DFT results

At the PET-OMat-S (machine-learned potential) level, FeMo [No. 65] shows a volume of 13.7 Å³/atom.
At the PBEsol level, InN3Y2 [No. 12] shows a volume of 13.7 Å³/atom.
According to PBEsol, zinc-blende GeSn has a volume of 29.9 Å³/atom.
At the MACE-MPA-0 (machine-learned potential) level, Bi2CoO6Ru [No. 12] (at p = 3 GPa) shows a volume of 12.7 Å³/atom.
At the PBE level, Al4As3Sb [No. 25] (-0.8% biaxial strain parallel to (100)) shows a volume of 24.8 Å³/atom.
According to PET-OMat-S (machine-learned potential), HgPbTe2 [No. 166] (at p = 1 GPa) has a volume of 31.4 Å³/atom.
According to r2SCAN, Al5InP6 [No. 25] has a volume of 21.3 Å³/atom.
According to SevenNet-0 (machine-learned potential), Al2Cd2InO8Sc [No. 6] (at p = 6 GPa) has a volume of 12.0 Å³/atom.
At the PBE level, Sb2RuFeO6 [C2/m] shows a volume of 12.8 Å³/atom.
According to PET-MAD-S 1.6 (machine-learned potential), F3Nb2O2 [No. 15] (+2% biaxial strain parallel to (001)) has a volume of 13.1 Å³/atom. As measured, unstrained F3Nb2O2 (C2/c) has a volume of 12.79 Å³/atom (296 K, diffraction).
According to PBEsol, CdMg3S4 [No. 215] (-4.5% biaxial strain parallel to (111)) has a volume of 21.8 Å³/atom.
At the PBE level, CoNi2Si6 [P-3m1] shows a volume of 13.1 Å³/atom.
At the PBE level, B2 NiMn [Pm-3m] shows a volume of 12.4 Å³/atom. Experimentally, it has a volume of 13.23 Å³/atom (diffraction).
According to PET-OMat-S (machine-learned potential), C2Co3Cu3Mg2 [No. 115] (at p = 7.5 GPa) has a volume of 11.0 Å³/atom.
According to r2SCAN, Sr3Zr2NbO9 [P-3m1] (+2.25% uniaxial strain along [11-20]) has a volume of 14.0 Å³/atom.
According to GFN1-xTB (tight binding), CNTi2 [No. 166] has a volume of 9.5 Å³/atom.
At the rVV10 level, Ge2Te5Y2 [No. 164] shows a volume of 32.2 Å³/atom.
According to optB88-vdW, Mg2SiO4 [Fd-3m] has a volume of 9.7 Å³/atom. When Mg2SiO4 (Fd-3m) is measured, the volume is 9.36 Å³/atom (diffraction).
According to PBE, Al2BCr3 [No. 213] has a volume of 11.7 Å³/atom.
According to r2SCAN, Mg3Zn [No. 194] has a volume of 19.5 Å³/atom.
At the PET-OMAD-S (machine-learned potential) level, Cd2SeTe [No. 8] (+2% biaxial strain parallel to (001)) shows a volume of 31.8 Å³/atom.
At the MACE-MPA-0+D3(BJ) (machine-learned potential) level, In4Ga2P3Sb3 [Cm] (-0.8% biaxial strain in the (001) plane) shows a volume of 27.6 Å³/atom.
At the PBEsol level, I2NbSe16Ta3 [No. 22] (+2% [001] uniaxial strain) shows a volume of 26.2 Å³/atom.
According to EAM (force field), FeCo3Ni2 [P3m1] has a volume of 11.1 Å³/atom.
According to SCAN, Si7Sn [No. 215] has a volume of 21.6 Å³/atom.
According to PBEsol, AlB2-type B2Hf (+1.6% biaxial strain parallel to (0001)) has a volume of 10.0 Å³/atom. As measured, unstrained B2Hf (P6/mmm) has a volume of 9.90 Å³/atom (diffraction).
At the SevenNet-l3i5 (machine-learned potential) level, CNNbTa [No. 44] shows a volume of 11.4 Å³/atom.
According to SevenNet-0 (machine-learned potential), kesterite Cu2Se4SnZn (+1% biaxial strain parallel to (100)) has a volume of 24.1 Å³/atom. Measurements on unstrained Cu2Se4SnZn (I-42m) find a volume of 22.93 Å³/atom (diffraction).
According to LDA, GeMoTi [No. 160] has a volume of 16.9 Å³/atom.
According to PBE, PtAu [R-3m] has a volume of 16.7 Å³/atom.
At the PBEsol level, tetragonal Mo2N (+0.75% [100] uniaxial strain) shows a volume of 11.8 Å³/atom. Experiment gives unstrained Mo2N (I41/amd) a volume of 11.76 Å³/atom (diffraction).
According to PBE, La4Ni3O8 [No. 139] (+2% biaxial strain parallel to (100)) has a volume of 14.2 Å³/atom. Experiment gives unstrained La4Ni3O8 (I4/mmm) a volume of 13.72 Å³/atom (diffraction).